| formula | symmetry | system | method | remark | result | experiment |
|---|---|---|---|---|---|---|
| TaMo2SnSe3S5 | P3m1 | - | PBE+D3(BJ) | - | density 6.252 g/cm3; average nearest-neighbor distance ⟨d_NN⟩ 2.503 Å; unit-cell parameter a 3.318 Å; lattice constant c 24.75 Å; mean S–neighbor distance (3 nearest neighbors) 2.459 Å; mean Se–neighbor distance (3 nearest neighbors) 2.628 Å | - |
| zinc-blende cadmium selenide | F-43m | (110) slab, film thickness 11.0 Å | r2SCAN | - | surface formation energy 0.37 J m⁻² | - |
| Pb2SnSe2Te | I4/mmm | (110) surface, 12.2 Å film | PBEsol | doubtful: it includes the strain energy of another functional's geometry | surface formation energy 0.24 J m⁻² | - |
| gallium phosphide | - | (110) slab, film thickness 9.6 Å | PBE+D3 | - | ionization potential (IP) 5.31 eV | ionisation energy = 5.95 eV ((110) face) |